Computed values

At the GGA-PBEsol level, the (11-20) face of BaAg2S2 (space group P-3m1) (4.3 Å film) shows an electron affinity of 2.61 eV.
At the GGA-PBE level, the (11-20) surface of Zn2SeTe (space group R3m) (8.3 Å film) shows an electron affinity of 3.66 eV.
According to r²SCAN, a freestanding sheet of orthorhombic germanium selenide (2 layers) has an electron affinity of 3.47 eV. Experimentally, GeSe (Pnma) has an electron affinity of 4.27 eV (ionisation energy less the band gap).
According to PBE+SOC, the (010) face of Ga3P2As (space group Imm2) (17.5 Å film) has an electron affinity of 4.22 eV.
At the PBE+D3(BJ) level, a sheet of Bi2Sb2SeTe5 (space group Pm) (2 layers) (remark: doubtful) shows an electron affinity of 4.59 eV.
According to DFT-LDA, the (11-20) surface of K2Pb2PSb (space group P3m1) (6.7 Å film) has an electron affinity of 3.15 eV.
At the PBE0@PBE level, the (110) face of chalcopyrite silver gallium sulfide (10.2 Å film) shows an electron affinity of 3.78 eV.
According to DFT-LDA, a sheet of WMo2Se6 (space group Cm) (1 layer) has an electron affinity of 4.00 eV.